First-principles data

formula, space group, case, measured, theory, remark, result
27R-SiC, -, +3% axial strain in the [0001] direction, "unstrained SiC (27-layer polytype, R3m): volume = 10.34 Å³/atom (diffraction)", MACE-MPA-0 (machine-learned potential), -, V/N 10.8 Å³/atom
indium gallium nitride (InGaN2), Pmn21, "(001) biaxial strain, ε = -1%", "In0.5Ga0.5N (alloy, wurtzite, P63mc): band gap = 1.75 eV (film, 295 K, optical absorption)", DFT (LDA), -, "calculated direct gap Eg,dir 0.394 eV"
Ge1 Mg2 O6 Si1, R3, "ordered, space group R3, 12% unlike pairs", -, DFT-PBE, -, density ρ 4.178 g/cc; average nearest-neighbor distance 1.833 Å; a-axis lattice constant 4.995 Å; length of lattice vector c 27.07 Å
brookite TiO2, Pbca, "(001) biaxial strain, ε = +2.4%", "unstrained TiO2 (brookite, Pbca): band gap = 3.0 eV", GFN1-xTB (tight binding), -, calculated bandgap 2.06 eV
intermetallic RuNiAl2, P4/mmm, -, -, DFT-r2SCAN, -, formation energy per atom -0.74 eV atom⁻¹
Al1 C4 Si1 Ti6, P-6m2, "(0001) biaxial strain, ε = +3%", -, DFT-PBEsol, "doubtful: the average over energy may be far from the value at the Fermi level itself, and can even change the other way", DOS near EF (about ±0.4 eV) 0.317 states/eV per atom
strontium titanium tin oxide (Sr2TiSnO6), I4/m, "(001) biaxial strain, ε = +1.2%", -, MACE-MPA-0 (machine-learned potential), -, E(ε) − E(0) 3.073 meV per atom; mean in-plane stress σ∥ (positive = tensile) 3.120 GPa
MnFe2Si, R-3m, -1% biaxial strain in the (11-20) plane, unstrained MnFe2Si (Fm-3m): volume = 10.92 Å³/atom (diffraction), DFT-PBE, doubtful, V/N 10.8 Å³/atom
fluorite-type BaCl2, -, -, volume = 32.95 Å³/atom (diffraction), DFT-PBE, -, V/N 33.4 Å³/atom
C1 Mg2 O1 Sr1, P3m1, "(10-10) biaxial strain, ε = -1.6%", -, SevenNet-0 (machine-learned potential), without LO-TO splitting, top zone-centre optical mode 546 cm^-1
In4 S3 Se3, R32, -, -, DFT-r2SCAN, doubtful: the gap is so narrow that the bands may be inverted, mh* (harmonic average over directions) 0.800 m_0
intermetallic AuAg3In3Ga, Amm2, "-3% (010) biaxial strain, out-of-plane dimension fixed", -, DFT-PBE, -, average nearest-neighbor distance 2.864 Å; minimum distance from Au to its nearest neighbors 2.877 Å; first-shell Au bond distance (max.) 3.155 Å
intermetallic MnFe2PtNi8, Pmm2, -, -, PET-OMat-S (machine-learned potential), -, bulk elastic modulus 169 GPa
strontium hafnium titanium oxide (Sr3HfTiO7), I4mm, "(110) biaxial strain, ε = +2%", -, DFT-r2SCAN, -, calculated bandgap 2.24 eV
BiSb3Se6, -, sheet, -, PBE0@PBE, -, CBM depth below vacuum 4.57 eV
Br3 Cl3 Ru2, Amm2, "(001) biaxial strain, ε = +1.6%", -, r²SCAN+rVV10, -, DOS near EF (about ±0.2 eV) 0.754 states/eV per atom
zirconium tungsten aluminum carbide (ZrWAlC), P-3m1, "ordered, space group P3m1, 17% unlike pairs", -, SevenNet-l3i5 (machine-learned potential), -, modulus of rigidity (Hill average) 53.74 GPa; E_Hill 137.8 GPa; max. Γ phonon freq. (computed cell) 542.4 cm^-1; energy relative to the ordered P-6m2 structure 41.02 meV per atom; Poisson's ratio from the Hill-averaged bulk and shear moduli 0.282; polycrystalline longitudinal sound velocity 4.579 km s⁻¹
calcium gallium nitride (Ca3GaN3), P4/mmm, -, -, DFT-PBEsol, -, formation energy per atom -0.82 eV atom⁻¹
Cl5 O4 Re2, P1, "(001) biaxial strain, ε = +0.75%", -, rev-vdW-DF2, doubtful: the cell isn't fully relaxed, CBM effective mass 4.28 m_0
InAl3P2As2, Pm, "+2.4% biaxial strain in the (001) plane, other dimensions held", -, PBE+D3(BJ), doubtful, CBM effective mass 0.20 m_0
Hf3ZrO8, Amm2, +1.5% biaxial strain in the (010) plane, -, DFT-PBEsol, -, first-shell Hf bond distance (max.) 2.068 Å; relative change in the (010) interplanar spacing -1.163 %
hafnium tungsten oxide (HfWO4), P21/c, +1% axial strain in the [010] direction, -, DFT-r2SCAN, -, DOS near EF (about ±0.4 eV) 0.549 states/eV per atom
H1 Si1, P-3m1, -, -, rev-vdW-DF2, -, second-order elastic constant C33 13.51 GPa; second-order elastic constant C44 9.73 GPa; Poisson's ratio from the Hill-averaged bulk and shear moduli 0.186
Fe2RuPd2Ni3, Pmm2, -0.75% biaxial strain in the (010) plane, -, DFT-PBE, -, magnetization M 1.16 μB per atom
magnesium oxide (MgO2), R-3m, -, -, DFT-PBE, -, V/N 10.4 Å³/atom
strontium lead zirconium oxide (SrPbZr2O6), P4/mmm, -, -, DFT-r2SCAN, -, density ρ 6.645 g/cc; average nearest-neighbor distance 2.244 Å; a-axis lattice constant 4.152 Å; mean distance between the zirconium site and the 6 closest atoms 2.077 Å
lead zirconium niobium oxide (Pb3ZrNb2O9), P4/mmm, "(001) biaxial strain, ε = +2%", -, DFT-r2SCAN, -, V/N 14.1 Å³/atom
As1 Bi1 S3, -, 2D form, -, revPBE, -, ionization potential 5.82 eV
Li3Cl2Br, P-6m2, -, -, revPBE+D3(BJ), -, lowest zone-center optical phonon frequency (negative if imaginary) 55.04 cm^-1
indium gallium antimonide (InGaSb2), P3m1, -, -, r²SCAN+D3(BJ), -, bulk elastic modulus 49 GPa
Se5 Te3 W4, P3m1, -0.5% axial strain in the [1-100] direction, -, DFT (LDA), -, calculated bandgap 0.56 eV
tantalum tungsten nitride (Ta3W3N4), P4mm, -, -, DFT-PBEsol, -, V/N 11.5 Å³/atom